| Compound | Space group | Case | lab value | Method | Remark | Result |
|---|---|---|---|---|---|---|
| Pb3F5I | Cmc21 | - | - | WC | - | calculated VBM–CBM gap 3.1 eV |
| ordered Hf0.5Zr0.5O2 | P-4m2 | - | - | PBEsol+U | doubtful | hole effective mass (harmonic mean over directions) 1.186 m_e |
| PbCd6HgSe8 | Pm | - | - | HSE06@PBE | - | calculated VBM–CBM gap 0.9 eV |
| RbMg2AsSe | I-4m2 | - | - | PET-OMAD-S+D3(BJ) (machine-learned potential) | - | V/N 31 Å3/atom |
| NiMgTe4 | P21/c | - | - | GGA-PBE | doubtful: it includes the strain energy of another functional's geometry | ΔE_f -0.3 eV/atom |
| WTiN2 | R-3m | - | - | MACE-MPA-0 (machine-learned potential) | without LO-TO splitting | top zone-centre optical mode 463 cm⁻¹ |
| ordered W0.5Mo0.5 | Cmmm | - | - | LAK | - | density of states within about 0.2 eV of the Fermi energy 0.440 states/eV per atom; Fermi velocity averaged over the Fermi surface 8.296 10⁵ m/s |
| ordered Ta0.5Nb0.5P | C2 | - | - | GGA-PBEsol | - | V/N 15 Å3/atom |
| Zr2As3PS12 | Pm | +0.75% shear strain between [001] and [010] | - | GGA-PBE | - | lowest q = 0 optical phonon frequency ν_opt (minus sign if imaginary) 50.29 cm⁻¹ |
| TiCoO2Br2 | - | 2D sheet | - | RPBE | doubtful | electron affinity χ 5.7 eV |
| zinc-blende GaN | F-43m | +2.4% biaxial strain in the (001) plane | - | GGA-PBE | - | ΔE vs. the undeformed cell 9.945 meV atom⁻¹; average of the two in-plane principal stresses (tension taken as positive) 5.423 GPa |
| ordered MoS1.5Se0.5 | P3m1 | - | - | GFN1-xTB (tight binding) | doubtful: it relaxed to a cell whose proportions differ from the given one's by over 8% | bulk modulus B 50 GPa |
| Ni2Co2RuSi10 | R-3m | - | - | GGA-PBE | - | density of states within about 0.4 eV of the Fermi energy 0.259 states/eV per atom |
| Zr2SrBaO6 | P4/mmm | +2.25% shear strain between [100] and [001] | - | GGA-PBEsol | - | electron effective mass m* 0.49 m_e |
| NiMo6S8 | R-3 | - | - | GGA-PBEsol | - | maximum site-projected spin moment 0.382 μB |
| 4H-SiC | - | +1% biaxial strain in the (11-20) plane | unstrained SiC (R3m): volume = 10.33 Å³/atom (diffraction) | DFT-LDA | - | V/N 10 Å3/atom |
| ordered Cs0.5Na0.5F | R-3m | +1.5% biaxial strain in the (0001) plane | - | GGA-PBE | - | electron effective mass m* 0.45 m_e |
| YNaF4 | R-3m | +1% uniaxial strain along [0001] | - | PET-MAD-S 1.6 (machine-learned potential) | without LO-TO splitting | top zone-centre optical mode 451 cm⁻¹ |
| Ge7Si5 | P3m1 | +3% biaxial strain in the (10-10) plane | - | Tersoff (force field) | - | V/N 22 Å3/atom |
| α′-FeCo | - | - | ordered moment = 2.9 μB (for Fe) | r²SCAN | - | density of states within about 0.2 eV of the Fermi energy 0.354 states/eV per atom; Fermi velocity averaged over the Fermi surface 6.527 10⁵ m/s; degree of spin polarisation around E_F -29.23 %; maximum site-projected spin moment 3.035 μB |
| TaNbMo2 | C2/m | - | - | GGA-PBEsol | - | ΔE_f -0.1 eV/atom |
| Li3Hf2Ir3B | R3m | - | - | DFT-LDA | - | density of states within about 0.2 eV of the Fermi energy 0.627 states/eV per atom |
| ZnCd6STe6 | Cm | +0.5% biaxial strain in the (100) plane | - | GGA-PBEsol | - | V/N 32 Å3/atom |
| SnIn2La | P4/mmm | +0.5% biaxial strain in the (110) plane | - | MACE-MPA-0 (machine-learned potential) | - | V/N 28 Å3/atom |